First-principles data

cubic SrTaSbO6 (F-43m)
functional: GGA-PBEsol
remark: doubtful
harmonic mean of the directional hole effective masses: 1.426 m_0

rock-salt MoC
functional: PW91
atomic volume: 10.4 Å3/atom

orthorhombic In3P2As (Imm2)
functional: PET-OMAD-S+D3(BJ) (machine-learned potential)
lowest zone-center optical phonon frequency (negative if imaginary): 55.05 cm⁻¹

InPb4Te5 (I4/mmm), -3% uniaxial strain along [100]
functional: GGA-PBEsol
ΔE vs. the undeformed cell: 4.203 meV/atom
σ (uniaxial, tension positive): -1.406 GPa

AlBN2 (P3m1), at 4.5 GPa
functional: r2SCAN+D4
calculated band gap: 0.00 eV

rhombohedral Au2Br3 (R-3c)
functional: r²SCAN
remark: doubtful: it includes the strain energy of another functional's geometry
formation energy per atom: -0.08 eV/atom

orthorhombic SrTaP2Cl (Ima2)
functional: GGA-PBEsol
mean density of states in a window of roughly ±0.2 eV centred on EF: 0.185 states/eV per atom

monoclinic ordered Si2.5Ge0.5N4 (Pm), under biaxial strain of +0.75% in the (001) plane
functional: GGA-PBE
electron effective mass: 0.46 m_0

L12 Fe3Ga, -2.4% [001] uniaxial strain
functional: WC
net magnetization: 1.75 μB per atom

trigonal TiSSe (P-3m1)
functional: GFN1-xTB (tight binding)
remark: doubtful: it relaxed to a cell whose proportions differ from the given one's by over 8%
mean density of states in a window of roughly ±0.2 eV centred on EF: 0.629 states/eV per atom
elastic stiffness coefficient c11: 99.27 GPa
elastic stiffness coefficient c12: 23.51 GPa
elastic stiffness coefficient c13: 25.88 GPa
elastic stiffness coefficient c33: 78.36 GPa
elastic stiffness coefficient c44: 0.01 GPa

L10 MnPd
functional: GGA-PBE
highest spin moment of any atom: 3.799 μ_B
observed: MnPd (CuAuI type, P4/mmm): ordered moment = 4.4 μB (for Mn, 298 K, neutron diffraction)

tetragonal CdPb3Cu2O6 (P4mm)
functional: r²SCAN
mean density of states in a window of roughly ±0.4 eV centred on EF: 0.227 states/eV per atom
spin polarization ratio near the Fermi energy: -8.38 %

hexagonal CoAl (P6_3/mmc)
functional: GGA-PBEsol
direction-averaged resistivity scaling figure of merit (ρ0λ): 7.594 10⁻¹⁶ Ω m²
in-plane ρ0 × λ (⊥ c): 9.892 10⁻¹⁶ Ω m²
ρ0 × λ (∥ c): 5.185 10⁻¹⁶ Ω m²

orthorhombic Bi2TiAlO6 (Amm2)
functional: GGA-PBEsol
mean density of states in a window of roughly ±0.2 eV centred on EF: 0.359 states/eV per atom
spin polarization ratio near the Fermi energy: 38.97 %
highest spin moment of any atom: 0.351 μ_B

triclinic CuV2O6 (P-1), under biaxial strain of +1.5% in the (010) plane
functional: GGA-PBE
highest spin moment of any atom: 0.677 μ_B
observed: unstrained CuV2O6 (triclinic, P-1): ordered moment = 0.72 μB (for Cu, 0 K, powder neutron diffraction with NMR extrapolation)

monoclinic SnSiS2Se2 (C2), under biaxial strain of +3% in the (001) plane
functional: CHGNet 0.3.0 (machine-learned potential)
atomic volume: 28.4 Å3/atom